[r²SCAN+U] CsMo(SO4)2 in P-3, No. 147: compression modulus = 27 GPa
[r2SCAN] NbO-type WN: compression modulus = 374 GPa [observed: WN (P-6m2): bulk modulus 383 GPa]
[r2SCAN] Co3NiCu8 in P3m1, No. 156: compression modulus = 176 GPa
[r2SCAN] Ta2WSb in P4/nmm: compression modulus = 82 GPa
[r2SCAN] Y3Sc3MoSb2 in P-62m, No. 189: compression modulus = 72 GPa
[r²SCAN+rVV10] Rb2GdLuO4 in P2/m, No. 10: compression modulus = 92 GPa
[r²SCAN+rVV10] SnBi in R3m, No. 160: compression modulus = 31 GPa
[LDA] ScCu4Al in F-43m, No. 216: compression modulus = 150 GPa
[r²SCAN+rVV10] Sr2SnSe3 in C2/m, No. 12: compression modulus = 49 GPa
[r2SCAN] Sc8In23MoS48 in R3, No. 146: compression modulus = 85 GPa
[r2SCAN] BiSc3O6 in Ia-3, No. 206: compression modulus = 167 GPa
[r2SCAN] FeCo2BeSi2 in Cmmm: compression modulus = 243 GPa
[PBEsol] NaSr2Zr2Zn8 in R3m, No. 160: compression modulus = 37 GPa
[r2SCAN] LiTi16Ta5C14O9 in P1, No. 1: compression modulus = 245 GPa
[r²SCAN+rVV10] Cs2Li6Sb2Te in R-3m, No. 166: compression modulus = 14 GPa
[r²SCAN+rVV10] La4Re6O19 in I23, No. 197: compression modulus = 137 GPa
[r²SCAN+rVV10] Sc2PdSb2 in R3m, No. 160: compression modulus = 88 GPa
[r2SCAN] Pt8Zn in R-3, No. 148: compression modulus = 256 GPa
[r2SCAN] Ba2Sr6Hf2Sn2O14SeS in C2: compression modulus = 106 GPa
[r²SCAN+rVV10] Hf3Te4 in P63/m: compression modulus = 56 GPa
[r2SCAN] BaTeO3 in P21/m, No. 11: compression modulus = 48 GPa
[r2SCAN] GdBeScO4 in Pnma, No. 62: compression modulus = 173 GPa
[r²SCAN+rVV10] RbAg2NbS4 in I222, No. 23: compression modulus = 28 GPa
[r2SCAN] Zr2Co2Ga3Al7 in I4mm: compression modulus = 117 GPa